First-principles data

Calculations on Hf4Ta4MnRu7 (P-43m) with HSE06 (remark: doubtful: it includes the strain energy of another functional's geometry) yield an energy of mixing from HfTaMn2 and HfTaRu2 in the Fm-3m structure of -46.97 meV/atom.
With PBEsol, we obtain for a CoPtSi(110) slab (F-43m) (7.7 Å thick) a work function of 4.92 eV.
Calculations on a PdAg(11-20) slab (P-6m2) (8.4 Å thick) with HSE06 yield a work function of 4.46 eV.
With r2SCAN, we obtain for the (100) surface of V6Mo (C2/m) (13.3 Å film) a calculated band gap of 0.00 eV.
With r2SCAN, we obtain for the (010) surface of CoCrP2 (Pmc21) (11.5 Å film) a mean distance to the nearest neighbour of 2.224 Å, a distance between the film's outermost nuclei of 10.46 Å and a shortest distance between two atoms of 2.144 Å.
With r2SCAN, we obtain for VP4 (C2/m) a formation energy of -0.38 eV per atom.
Calculations on Ba2Pt2Al3 (C2/m) with PET-MAD-S 1.6 (machine-learned potential) yield an elastic Debye temperature of 238.1 K.
Calculations on a sheet of BaBi2F12 (P-1) (2 layers) with r2SCAN+D4 yield a cleavage energy of 0.26 J/m².
With r2SCAN, we obtain for a Ba2Nb2O7(110) slab (C2/m) (18.6 Å thick) an ionization energy of 6.35 eV.
With r2SCAN, we obtain for Au3Al (Fmmm) a lattice constant a of 5.673 Å, a lattice constant b of 5.664 Å, a lattice constant c of 8.329 Å, a density of 15.34 g/cm³, a mean distance to the nearest neighbour of 2.832 Å and a mean distance from Au to its 12 nearest neighbours of 2.871 Å.
With r2SCAN, we obtain for TiSiC2 (P63mc) a lattice constant a of 3.228 Å and a lattice constant c of 10.37 Å.
With PBEsol, we obtain for In2O3 (C2/m) a volume of 12.3 Å³ per atom. When In2O3 (R-3c) is measured, the volume is 12.61 Å³/atom (diffraction).